Calculated properties

r²SCAN run on CuInO2 in #160 finished: cell volume per atom = 13.6 Å³ per atom; vs observed: CuInO2 (R-3m): volume = 13.60 Å³/atom (diffraction)
GGA-PBE run on HfZrN2 in #12, -3% uniaxial deformation along [001] finished: cell volume per atom = 11.8 Å³ per atom
GGA-PBEsol run on Al3As2Sb in #44, +2.4% uniaxial deformation along [100] finished: cell volume per atom = 25.2 Å³ per atom
GGA-PBE run on Ta3NiAl2C in #227 finished: cell volume per atom = 14.1 Å³ per atom
SevenNet-l3i5 (machine-learned potential) run on ScNbO4 in #115 finished: cell volume per atom = 10.9 Å³ per atom
PET-OMAD-S (machine-learned potential) run on Bi2O2Se in I4/mmm finished: cell volume per atom = 18.2 Å³ per atom; vs observed: volume = 18.49 Å³/atom (diffraction)
revPBE run on PbMgFeH6 in #216, pressurized to 8 GPa finished: cell volume per atom = 8.7 Å³ per atom
LDA+SOC run on NiAs-type PtSn in #194 finished: cell volume per atom = 19.6 Å³ per atom; vs observed: volume = 19.81 Å³/atom (diffraction)